First-principles data

Compound, Space group, System, lab value, Theory, Remark, Result
B1 silver fluoride, -, -, volume = 14.89 Å³/atom (diffraction), r2SCAN+rVV10, -, volume 14.6 Å³/atom
Ni4CoSi10, I4/m, +4.5% [001]/[100] shear strain, -, GFN1-xTB (tight binding), -, strain-induced change in total energy -6.003 meV/atom; shear component of the stress tensor -0.272 GPa
Co3Ir, Cmc2_1, (001) in-plane biaxial strain of +1.6%, -, GGA-PBE, -, volume 12.2 Å³/atom
Pb2GeSiO8, Cmm2, "+1.5% biaxial strain parallel to (010), zero out-of-plane strain", -, GGA-PBEsol, -, mean nearest-neighbour (NN) spacing 1.909 Å; minimum distance from Ge to its nearest neighbors 1.912 Å; largest Ge–ligand distance in the first coordination shell 2.022 Å
tantalum pentoxide, C2/m, C2 before optimization, Ta2O5 (phase not stated): formation enthalpy = -2048 kJ/mol (298 K), LDA, -, E_f -3.14 eV per atom
zincblende Si0.5Ge0.5, -, -, -, r²SCAN, -, total-energy difference E − E_P3m1 -9.75 meV/atom
ordered Ge0.5Si0.5C, P3m1, -, -, HSE06@PBE, -, calculated bandgap 3.17 eV
Sc2InN3, Immm, -, -, PET-MAD-S 1.6 (machine-learned potential), -, G_VRH 127.4 GPa; VRH-averaged elastic modulus E 313.8 GPa
manganosite (manganese(II) oxide), -, -, -, GGA-PBE, not the ground state, net spin moment 2.39 Bohr magnetons per atom
γ-copper(I) iodide, -, -, electron mass = 0.33 m_e (weighted average over directions), LDA, -, electron effective mass m* 0.13 mₑ
rutile tungsten dioxide, P4_2/mnm, -, -, GGA-PBE, -, electronic density of states near the Fermi level (within about 0.2 eV) 0.262 states/eV per atom
MgCdTe2, R3m, -, -, SevenNet-0+D3(BJ) (machine-learned potential), -, bulk modulus 39 GPa
GaAlO3, Imma, -, -, GGA-PBEsol, doubtful, G_VRH 91.23 GPa; VRH-averaged elastic modulus E 239.2 GPa
LuYFe4, F-43m, -, -, PET-OMat-S (machine-learned potential), -, E_f -0.10 eV per atom
Tl3SbS3, R3m, uniaxial strain ∥ [11-20]: +1.5%, -, LDA, -, calculated min. direct gap 1.136 eV
Cr4PbO8, R-3m, -, -, r²SCAN, -, net spin moment 0.77 Bohr magnetons per atom
Sn2ZnCdO6, R3, -, -, WC, -, mh* (harmonic average over directions) 2.548 mₑ
PbSn, I-4m2, at 1 GPa, -, GGA-PBE, -, volume 30.2 Å³/atom
MnCdSeTe, Cm, -, -, GGA-PBE, -, maximum local spin moment 4.066 μB
PtSn2VS8, -, "nanosheet, -1.6% in-plane biaxial strain", -, HSE, -, net spin moment 0.08 Bohr magnetons per atom
Cr2Hf4CN, P-3m1, -, -, PET-OMat-S (machine-learned potential), -, C44 59.75 GPa; Poisson's ratio from the Hill-averaged bulk and shear moduli 0.306; longitudinal wave velocity of the polycrystalline aggregate 4.780 km/s; shear sound speed (polycrystalline) 2.529 km/s; elastic Debye temperature θD 336.5 K
NbWSe4, P-6m2, -4.5% uniaxial strain along [1-100], -, r2SCAN+rVV10, -, lattice parameter along the a axis 3.280 Å; lattice parameter c 13.08 Å; density ρ 7.843 g/cm^3; mean nearest-neighbour (NN) spacing 2.530 Å; minimum distance from Se to its nearest neighbors 2.509 Å; largest Se–ligand distance in the first coordination shell 2.585 Å
AlY2ScN4, P-42m, -, -, HSE, -, calculated bandgap 1.99 eV
TiZr2Ba3O9, P4/mmm, -, -, HSE, -, calculated bandgap 3.21 eV
L12 Pt3Fe, -, -, -, GGA-PBEsol, not the ground state; without LO-TO splitting, top zone-centre optical mode 195 cm-1
ZrSSe, P3m1, on the lattice of SnSSe, -, MACE-MPA-0+D3(BJ) (machine-learned potential), -, bulk modulus 29 GPa
α-gallium oxide, -, -, "band gap = 5.1 eV (α, corundum)", PBE+D3(BJ), -, calculated bandgap 2.36 eV
Pd, Im-3m, -, Pd (Fm-3m): volume = 14.75 Å³/atom (diffraction), GGA-PBEsol, -, volume 14.7 Å³/atom
AlSc2InO6, R3, "+1.5% biaxial strain parallel to (0001), zero out-of-plane strain", -, GGA-PBE, doubtful: it includes the strain energy of another functional's geometry, strain-induced change in total energy -19.13 meV/atom
MnEuS2, Pnma, -, -, PBE+U, -, E_f -1.59 eV per atom
high quartz (silica), -, (0001) in-plane biaxial strain of -3%, -, GGA-PBEsol, -, strain perpendicular to the (0001) plane 3.473 %
SnAg2Au, Ama2, -, -, GGA-PBE, doubtful: it includes the strain energy of another functional's geometry, E_f -0.03 eV per atom